DFT results

| Formula | Symmetry | System | Theory | Remark | Theoretical energy band gap [eV] | experimental value |
|---|---|---|---|---|---|---|
| Pt₂P₃N | #4 | - | r2SCAN0 | - | 1.48 | - |
| LiCd2AlSe4 | I-4 | at 8 GPa | DD-r2SCANH | - | 3.67 | - |
| ordered Mg₀.₄Cd₀.₂Zn₀.₄S | #160 | - | DD-RSH-CAM+SOC | - | 3.73 | - |
| Mo2NiRh | Cmmm | - | SCAN | - | 0.00 | - |
| Nb₆TiPt | #200 | - | LAK | - | 0.00 | - |
| CsRbSbF₅ | #38 | (100)-plane biaxial strain: +0.8% | HSE06 | - | 6.09 | - |
| Ga₄AlN₄As | #119 | - | LDA | - | 0.00 | - |
| Na₂RuClBr₅ | #107 | - | HSE06 | doubtful | 1.83 | - |
| ScCuSe₂ | #12 | - | LMBJ | - | 1.15 | - |
| MgPb₅SSe₅ | #10 | - | WC | - | 0.29 | - |
| ordered Hf₀.₅Zr₀.₅TaSi | #107 | - | rVV10 | - | 0.00 | - |
| Ba2ZrHfO6 | Fm-3m | - | DD-RSH-CAM+SOC | - | 6.12 | - |
| 3R-AgGaO₂ | - | shear strain of +4.5% between the [11-20] and [0001] directions | mTASK | - | 1.53 | unstrained AgGaO2 (R-3m): optical gap = 2.38 eV (optical onset) |
| PdSe | P42/mmc | at 3 GPa | HSE06 | doubtful | 0.22 | PdSe (B34, P42/m): band gap = 0.2 eV (polycrystal, thermal gap, n-type) |
| TaRhIr₂ | #123 | - | r2SCAN+rVV10+SOC | - | 0.00 | - |
| LaTeI | P4/nmm | - | LC-ωPBE | - | 5.60 | - |
| InS | #58 | - | r2SCAN | - | 1.79 | band gap = 2.07 eV (β, orthorhombic, indirect) |
| ordered In₀.₈Ga₀.₂N | #160 | - | HSE06 | - | 0.71 | In0.8Ga0.2N (alloy, P63mc): band gap = 0.98 eV (film, 10 K, photoluminescence) |
| Ta₂Ru₃Al | #65 | - | HSE06 | - | 0.00 | - |
| Li₂SiSe₃ | #44 | - | B3LYP | - | 2.21 | - |
| ordered Ga₀.₂₅Al₀.₇₅Sb₀.₂₅As₀.₇₅ | #160 | ε_[1-100] = -2.4%, uniaxial | HSE06 | - | 0.80 | - |
| MgCdInBi | #47 | - | HSE12s | - | 0.00 | - |
| Cd4Zn2Se5Te | P3m1 | at 0.5 GPa | r2SCAN0 | - | 1.69 | - |
| α-cristobalite GeO₂ | - | (100)-plane biaxial strain: -1.5% | HSE06 | - | 5.46 | unstrained GeO2 (rutile, P42/mnm): band gap = 4.68 eV (10 K, optical absorption) |
| ordered Hg₀.₂₅Zn₀.₇₅Se₀.₂₅Te₀.₇₅ | #156 | - | B1WC | - | 0.72 | - |
| Ba2SeH2 | P-3m1 | at 4 GPa | LDA | - | 1.55 | - |
| Sb₂SeTe₂ | #12 | - | HSE06+D3(BJ) | doubtful: the gap is so narrow that the bands may be crossed or inverted | 0.11 | Sb2SeTe2 (alloy, R-3m): band gap = 0.24 eV (300 K, infrared transmission) |
| TiSiO₄ | #20 | fixed SnSiO₄ cell | HSE06 | - | 6.08 | - |
| CaLa₂Zn | #123 | - | PBEsol+SOC | - | 0.00 | - |
| CoPtF₆ | #148 | +1.6% (10-10) biaxial strain, out-of-plane dimension fixed | HSE06 | doubtful: two programs disagree under PBEsol | 3.67 | - |
| ordered Hf₀.₅Ti₀.₅IrAuGa | #115 | - | HSE06 | - | 0.00 | - |
| InGaAlN3 | Cm | - | DSH | - | 2.87 | - |